According to r²SCAN+U, FeZnLiF6 in P-42_1m (element: Li) has an energy above rivals once emptied of Li of 71 meV per atom.

According to r²SCAN+rVV10, strontianite (strontium carbonate) has a computed least direct gap of 5.11 eV.

At the DFT (r2SCAN) level, zinc titanium nitride in P3m1 shows a formation energy of -1.0 eV per atom.

According to r²SCAN+rVV10, titanium(III) oxyfluoride in P2_1/m has a formation energy of -3.3 eV per atom.

According to DFT (r2SCAN), NiSn2 in Fm-3m has a volume of 20 Å³ per atom.

At the PBE+U linear response level, CrLi3H2O2 in I4/mmm (transition: Néel) shows a Curie-Weiss temperature by linear response of -505 K, a magnon bandwidth by linear response of 86 meV and a magnon speed by linear response of 36.7 km/s.

According to DFT (PBE), Mn2NdSi2 in I4/mmm (remark: 4f moments left out) has a largest atomic moment of 1.93 μB, a magnetisation of 0.00 T, a size of the spin polarisation at Fermi level of 0.0 % and a lead of parallel spins over the best other order of -12 meV per magnetic atom. In the lab, Mn2NdSi2 (I4/mmm) shows an ordered moment of 2.83 μB (for Nd, 1.6 K, neutron diffraction) and a saturation moment per atom of 1.03 μB (ThCr2Si2 type, powder, 4.2 K, at 20 kOe, Faraday method).

At the r²SCAN+rVV10 level, sodium ozonide in Imm2 shows a density of 2.32 g/cm³, an energy above competing phases of 29 meV/atom and a cohesive energy of 3.08 eV/atom.

According to DFT (r2SCAN), thallium(III) fluoride in Fd-3m has a density of 4.47 g/cm³, an energy above competing phases of 65 meV/atom and a cohesive energy of 3.12 eV/atom. Experiment gives TlF3 (Pnma) a density of 8.65 g/cm³ (298 K).

At the DFT (r2SCAN) level, La3Se4 in I-43d (no spin) shows a bulk modulus of 68 GPa.

At the DFT (r2SCAN) level, VZnSiO4 in Imma shows a net magnetic moment of 0.0 μB per atom.

According to r²SCAN+U, VAlCa2O5 in Cm has a volume of 12 Å³ per atom.

According to DFT (PBE), PrPtIn in Pnma has a formation energy of -0.9 eV per atom.

According to r²SCAN+D4, rhodium oxyhydroxide in P2_13 has a net magnetic moment of 0.0 μB per atom.

At the DFT (r2SCAN) level, CdEu in Pm-3m shows a shear modulus of 21.2 GPa and a Young's modulus of 53 GPa.

At the r²SCAN+rVV10 level, LuLiS2 in R-3m shows a volume of 19 Å³ per atom.